First-principles data

RPBE gives the Fe2Rh2Al(01-15) surface (R-3m) a ΔE_O (RPBE) of -0.155 eV.

r²SCAN predicts that rubidium tetraperoxoniobate (I-42m) has a ρ of 3.95 g/cm³, an E_hull (compound itself excluded from the hull) of 80 meV/atom and a cohesive energy (E_coh) of 4.14 eV per atom.

r²SCAN predicts that barysilite-type Pb3Si2O7 has an E_f of -2.19 eV per atom.

r²SCAN gives Ti4Ta2Ge5 (Ibam) a compression modulus of 156 GPa.

r²SCAN predicts that Mn2Pd5In (P4/mmm) has a magnetic moment of 0.03 μ_B/atom.

r²SCAN gives Nb2Au3 (I4/mmm) an E_f of -0.14 eV per atom.

r2SCAN+rVV10 gives CeNiSb2 (P4/nmm) an atomic volume of 23.2 Å^3/atom.

the study of doping limits (r2SCAN, against HSE06's band edges) predicts that stannite Cu2HgSnSe4 (I-42m) has a p-type doping limit above the VBM of 0.16 eV and an n-type dopability limit below the conduction-band minimum (CBM) of -0.35 eV.

a search for surface states (r2SCAN) predicts that TlCuHfSe3 (Cmcm) (remark: a narrow gap among heavy atoms, without spin-orbit coupling) has a theoretical surface electronic gap from a semilocal exchange-correlation functional of 0.66 eV.

r2SCAN+rVV10 predicts that CuSnPSe (R3m) has a theoretical band gap Eg of 0.00 eV.

GGA-PBEsol predicts that Nb2AlB6 (P6/mmm) has an atomic volume of 8.9 Å^3/atom.

r2SCAN+rVV10 gives La3N2 (P-3m1) an exfoliation energy of 90.28 meV Å⁻².

HSE06 gives Dy3CoO6 (Cmc21) (remark: 4f levels left out) a theoretical Eg (direct) of 3.28 eV.

r2SCAN+rVV10 predicts that Mn7InN2 (P4/mmm) has an atomic volume of 12.8 Å^3/atom.

HSE06+D3 predicts that InSnSe3 (P-31m) has a magnetic moment of 0.00 μ_B/atom.

r²SCAN gives CrPd16Si15 (Cm) a compression modulus of 158 GPa.

r²SCAN gives BaPt2In3 (C2/m) an E_f of -0.72 eV per atom.

r²SCAN gives mullite-type Bi2Ga4O9 a magnetic moment of 0.00 μ_B/atom.

r²SCAN predicts that the Pd3Ag(114) surface (I4/mmm) has an electron work function of 5.04 eV.

HSE06 predicts that Hg2Ge2AsP3 (C2) has a theoretical Eg (direct) of 0.50 eV, a theoretical band-gap energy (incl. SOC) of 0.48 eV, a ρ of 6.43 g/cm³ and an E_hull (compound itself excluded from the hull) of 10 meV/atom.

r²SCAN predicts that the Mg6Ni(122) surface (P-1) (spin-unpolarized) has a γ_surf of 0.84 J/m^2.

r²SCAN gives the chromium aluminum carbide MAX phase(20-21) surface a γ_surf of 2.05 J/m^2.

an optimally tuned hybrid with spin-orbit coupling predicts that palladium selenite (C2/m) has a theoretical band gap Eg of 2.64 eV. Measurements on PdSeO3 (P21/m) find an optical gap of 2.71 eV (nanostructure, 2 layers, UV-vis absorption).

r2SCAN, against HSE06's band edges gives a substitutional cadmium impurity at the yttrium site in LaYO2(O2) (Cm) a defect acceptor level above the valence band edge of 1.35 eV and a distance of the deepest charge transition level from the closer band edge of 1.35 eV.

r²SCAN gives WCuGe24Si32P6 (P1) a magnetic moment of 0.00 μ_B/atom.

r²SCAN predicts that the V5Si4(120) surface (Pnma) has a γ_surf of 2.14 J/m^2.

r2SCAN+U+rVV10 predicts that the monoclinic Gd2MoO6(110) surface has a γ_surf of 1.15 J/m^2.

r²SCAN gives interstitial copper in yttrium carbodiimide (C2/m) a difference in total cell magnetic moment (with minus without one interstitial Cu atom) of 0.00 μ_B.

HSE06 predicts that RbKSrNb6Cl18 (R3) has an E_f of -1.70 eV per atom.

r2SCAN+rVV10 predicts that Th2CBr3 (C2/m) has a ρ of 6.97 g/cm³, an E_hull (compound itself excluded from the hull) of 5 meV/atom and a cohesive energy (E_coh) of 5.64 eV per atom.

r²SCAN gives K6Zn4O6(O2) (P-1) a shear modulus μ of 15 GPa and a Young's modulus of elasticity of 40 GPa.

the study of adsorption in HSE06+D4 (starting from r2SCAN's structures) predicts that the monoclinic gallium(III) oxide(100) surface (slab: large) has a HSE06-D4 adsorption energy of NH3 of -0.89 eV.